DFT results

orthorhombic Ti₂H₃Br₃ (Amm2)
functional: HSE06+D3(BJ)
remark: doubtful: it includes the strain energy of another functional's geometry
formation energy per atom: -0.70 eV atom⁻¹

rhombohedral Mg₂YSbO₆ (R3), with the lattice vectors of Mg₂YBiO₆
functional: PBEsol
CBM effective mass: 0.40 mₑ

trigonal ZrMoSi₂C₄ (P3m1), P3m1 site ordering, fraction of unlike pairs = 30%
functional: PBEsol
calculated energy band gap: 0.00 eV

rhombohedral Cd₆HgTe₇ (R3m)
functional: PET-OMAD-S+D3(BJ) (machine-learned potential)
formation energy per atom: -0.24 eV atom⁻¹

Cd6TeSe5 (P1)
functional: PET-OMat-S (machine-learned potential)
volume: 27.4 Å3/atom

tetragonal Ag₂AuSbTe₄ (I4̄2m)
functional: PBEsol
volume: 31.7 Å3/atom

tetragonal MnRu₅Si₄ (P4/mmm)
functional: PBEsol
remark: not the ground state
volume: 12.5 Å3/atom

TaNbS4 (P-3m1), +2% biaxial strain in the (0001) plane, other dimensions held
functional: rVV10
D(E) averaged from about 0.4 eV below to about 0.4 eV above E_F: 0.723 states/eV per atom
strain energy: 11.98 meV atom⁻¹
direction-averaged in-plane stress σ_ip (positive for tension): 4.478 GPa

SrLiAs (P63/mmc)
functional: MACE-MPA-0 (machine-learned potential)
elastic stiffness constant C44: 29.99 GPa
Poisson's ratio from the Hill-averaged bulk and shear moduli: 0.209
isotropic aggregate V_P: 4.538 km s⁻¹
transverse acoustic velocity v_T in polycrystalline form: 2.752 km s⁻¹
Debye temperature from elastic constants: 314.4 K

monoclinic copper germanium sulfide (Cu₂GeS₃) (Cm), Imm2 ordering
functional: PBEsol
calculated energy band gap: 0.00 eV
lab value: Cu2GeS3 (Cc): band gap = 1.59 eV (exciton photoluminescence)

orthorhombic Ba₂CuO₃ (Immm), uniaxial strain ∥ [010]: +2.4%, transverse dimensions constant
functional: r2SCAN
D(E) averaged from about 0.2 eV below to about 0.2 eV above E_F: 0.118 states/eV per atom
strain energy: 3.948 meV atom⁻¹
longitudinal stress in uniaxial tension (+) or compression (−): 3.389 GPa

tetragonal carbon disulfide (CS₂) (P4₂/mnm), pressurized to 1 GPa
functional: r²SCAN+rVV10
remark: doubtful
direction-averaged hole mass m_h (harmonic mean): 0.876 mₑ

tetragonal Sr₂ScTaO₆ (P4/mmm)
functional: PBE0
calculated energy band gap: 3.36 eV

trigonal Hg₂Mg₂SeTe₃ (P3m1)
functional: r2SCAN
formation energy per atom: -0.62 eV atom⁻¹

tetragonal IrCo₃Al₄ (P4/mmm)
functional: r2SCAN
bulk modulus B_0: 211 GPa

D019 Fe₃Ge (P6₃/mmc)
functional: MS-PBEl
D(E) averaged from about 0.2 eV below to about 0.2 eV above E_F: 0.491 states/eV per atom
degree of spin polarisation around E_F: -16.76 %
maximum atom-resolved spin moment: 2.252 μB
lab value: ordered moment = 2 μB (hexagonal kagome, Mn3Sn type, for Fe)

tetragonal Ru₇Ir (P4/mmm)
functional: SevenNet-0 (machine-learned potential)
remark: doubtful: it relaxed to a cell whose proportions differ from the given one's by over 8%
wavenumber of the lowest-lying optical phonon at the Brillouin zone centre (negative if imaginary): -123.0 cm⁻¹

Pt4NiHg (P4/mmm)
functional: r2SCAN
D(E) averaged from about 0.2 eV below to about 0.2 eV above E_F: 0.597 states/eV per atom
maximum atom-resolved spin moment: 1.073 μB
local orbital moment on the most magnetic species: 0.026 μB

monoclinic Si₄AsN₃O₂ (Cc), P1 site ordering, fraction of unlike pairs = 31%
functional: r2SCAN
volume: 13.3 Å3/atom

tetragonal ruthenium dioxide (RuO₂) (P4₂/mnm)
functional: r2SCAN
bulk modulus B_0: 284 GPa
lab value: bulk modulus = 270 GPa

tetragonal Nb₃MnFe₂ (P4/mmm)
functional: r2SCAN
lattice constant a: 3.057 Å
lattice parameter c: 9.260 Å
density: 8.546 g/cm^3
mean nearest-neighbour distance: 2.651 Å

triclinic Hf₅ZrSe₈ (P1), uniaxially strained by -1% along [001]
functional: MVS
D(E) averaged from about 0.4 eV below to about 0.4 eV above E_F: 0.427 states/eV per atom

trigonal V₂Sn₃S₆Se₄ (P3m1)
functional: MACE-MPA-0 (machine-learned potential)
remark: doubtful: it includes the strain energy of another functional's geometry
formation energy per atom: -0.46 eV atom⁻¹

monoclinic ferrous pyrophosphate (Fe₂P₂O₇) (C2/m), uniaxial strain ∥ [010]: +1%, transverse dimensions constant
functional: r2SCAN
maximum atom-resolved spin moment: 3.695 μB

trigonal W₂PtCo₂Si₄ (P3m1)
functional: HSE06
D(E) averaged from about 0.2 eV below to about 0.2 eV above E_F: 0.277 states/eV per atom

TiMnFe4 (F-43m)
functional: r2SCAN
remark: doubtful
lattice constant a: 6.766 Å
density: 6.995 g/cm^3
mean nearest-neighbour distance: 2.521 Å

M'-yttrium tantalate
functional: MACE-MPA-0 (machine-learned potential)
formation energy per atom: -3.43 eV atom⁻¹
lab value: formation enthalpy = -2067 kJ/mol, or -3.571 eV/atom (M' monoclinic, powder, 298 K, oxide melt solution calorimetry with literature oxide enthalpies)

monoclinic Pb₆CdSnSe₈ (P2/m), uniaxially strained by -0.5% along [100]
functional: HSE06
longest Se–X distance (X = first-shell neighbor): 3.170 Å
average strain perpendicular to the loading direction: 0.160 %

TaW4MoAs6 (P3m1)
functional: r²SCAN-L
D(E) averaged from about 0.4 eV below to about 0.4 eV above E_F: 0.997 states/eV per atom

monoclinic Fe₃CoMn₂ (C2/m), biaxial ε_∥ = +1.6%, (001) plane
functional: CHGNet 0.3.0 (machine-learned potential)
volume: 10.7 Å3/atom

cubic TaIrGe (P4̄3m)
functional: HSE06
D(E) averaged from about 0.4 eV below to about 0.4 eV above E_F: 0.322 states/eV per atom

trigonal sodium hexafluoroiridate(IV) (Na₂IrF₆) (P3̄1m)
functional: HISS
volume: 13.4 Å3/atom